Formula  Symmetry  System  Method  Remark  Result  observed
LaAlTe2  Pm  -3.6% uniaxial strain along [001]  evGW@r²SCAN  -  calculated minimum direct energy gap 0.871 eV  -
ScAgSiSe4  I-4  -  DFT-r2SCAN  -  calculated minimum direct energy gap 1.990 eV  -
Sr2H4SeS3  Cm  -2% uniaxial strain along [001]  PBE0  -  calculated minimum direct energy gap 5.234 eV  -
strontium aluminum niobate  P4/mmm  -  M05-2X  doubtful: the cell's symmetry or starting geometry may have kept it from a lower structure  calculated minimum direct energy gap 5.798 eV  -
Ga4ZnMgO8  R3m  -  DD-r²SCANH  -  calculated minimum direct energy gap 5.321 eV  Zn0.5Mg0.5Ga2O4 (alloy, spinel, Fd-3m): band gap = 4.75 eV (single crystal)
calcium sulfide  R3m  -  sX-LDA  -  calculated minimum direct energy gap 3.856 eV  CaS (NaCl type, Fm-3m): smallest direct gap = 5.34 eV (single crystal, 2 K, direct gap at X point)
WZnRa2O6  Fm-3m  -  DFT-HSE06  -  calculated minimum direct energy gap 4.622 eV; m_h* (harmonic average over directions) 1.050 m_0; shear modulus (VRH average) 47.53 GPa; Young's modulus (Voigt–Reuss–Hill average) 127.3 GPa; second-order elastic constant C11 155.2 GPa; second-order elastic constant C12 120.3 GPa  -
ZnCdMg2Te4  Cm  -  TASK  -  calculated minimum direct energy gap 2.814 eV  -
tin monoxide  Pmn21  [100]–[001] shear strain: +3.6%  DFT-HSE06  -  calculated minimum direct energy gap 2.773 eV  unstrained SnO (P4/nmm): smallest direct gap = 2.27 eV
Al2GaAs3  Imm2  -  DFT-HSE06  -  calculated minimum direct energy gap 2.321 eV  -
magnesium telluride  P-3m1  -  PBE0  -  calculated minimum direct energy gap 3.341 eV  MgTe (F-43m): band gap = 3.67 eV (2 K)
PbSH2  Cm  -  DFT-HSE06  -  calculated minimum direct energy gap 3.009 eV  -
Ca2YAuO6  Fm-3m  -  DD-r²SCANH  -  calculated minimum direct energy gap 4.260 eV  -
Mg3S2Se  R3m  -  SOGGA11-X  -  calculated minimum direct energy gap 5.785 eV  -
cesium lead bromide  R-3c  (0001) plane strained biaxially by +1.5%  DFT-r2SCAN  -  calculated minimum direct energy gap 2.280 eV  -
Sn2ZrS4Se2  P3m1  -  DD-RSH-CAM  -  calculated minimum direct energy gap 2.181 eV  -